crystal  symmetry  system  experimental value  functional  remark  result
MoWTi2Si4  Pmm2  -1.5% biaxial strain parallel to (001)  -  MACE-MPA-0 (machine-learned potential)  doubtful: it relaxed to a cell whose proportions differ from the given one's by over 8%  strain energy Es 4.714 meV/atom; ⟨σ∥⟩ (tension positive) -3.341 GPa
ZrHfSr2O6  P4/mmm  external pressure of 5 GPa  -  revPBE  doubtful  direction-averaged hole mass mh (harmonic mean) 1.225 m_e
Ca5ZnO6  P-3m1  -  -  HSE06@PBE  -  theoretical bandgap 5.21 eV
Al2YLaO6  I-42m  -  -  PBE  -  CBM effective mass 0.64 m_e
HfSi3O8  P-4m2  at 12 GPa  -  HSE06@PBE  -  theoretical direct band gap 5.979 eV
Sc2O3  R-3c  at 2 GPa  Sc2O3 (Ia-3) at ambient pressure: band gap = 6.0 eV (approximate)  BLYP  -  theoretical direct band gap 4.356 eV
Fe2OF3  Cmcm  +1% biaxial strain parallel to (001)  -  PBE  not the ground state  a-axis lattice constant 7.145 Å; unit cell dimension b 6.705 Å; c-axis length 6.118 Å; density 4.185 g cm⁻³; mean nearest-neighbour distance 2.009 Å; shortest Fe nearest-neighbour distance 1.906 Å
VSiC2  Pm  -  -  PET-OMat-S (machine-learned potential)  -  polycrystalline shear modulus in the Voigt-Reuss-Hill approximation 72.60 GPa; aggregate Young's modulus Y (VRH) 193.5 GPa; polycrystalline Poisson's ratio ν (Hill average) 0.332; vL (polycrystal) 8.671 km/s; aggregate shear-wave velocity VS 4.345 km/s; elastic-constant Debye temperature TD 650.0 K
6H-ZnSe  -  +3% [1-100] uniaxial strain  unstrained ZnSe (F-43m): electron mass = 0.16 m_e (zone-centre band edge, estimated for 0 K)  r2SCAN  -  CBM effective mass 0.13 m_e
MgZnCl4  P2/m  -  -  PBE+D3(BJ)  doubtful  direction-averaged hole mass mh (harmonic mean) 1.913 m_e
Zn2MgO3  P-3m1  -  -  rigid-ion Morse (force field)  -  total energy with respect to the Cm structure -103.6 meV/atom
fcc Zr  -  -  Zr (Im-3m): volume = 23.72 Å³/atom (diffraction)  r2SCAN  -  cell volume per atom 23.3 Å^3/atom